Simulation summary

| compound | space group | functional | remark | result | expt. |
|---|---|---|---|---|---|
| Cr$_8$Sn | I4/mmm, No. 139 | PET-OMat-S (machine-learned potential) | - | volume per atom 13 Å³/atom | - |
| copper iron disulfide | P$\bar{4}$m2, No. 115 | r²SCAN | doubtful | volume per atom 16 Å³/atom | volume = 18.03 Å³/atom (diffraction) |
| Be2Cd3Se3Te2 | R3m | PET-OMat-S (machine-learned potential) | - | heat of formation -0.5 eV/atom | - |
| Ba$_2$IrPtIn$_4$ | Amm2, No. 38 | optPBE-vdW | doubtful | density of electronic states g(E) within roughly 0.2 eV on either side of the Fermi level 0.431 states/eV per atom | - |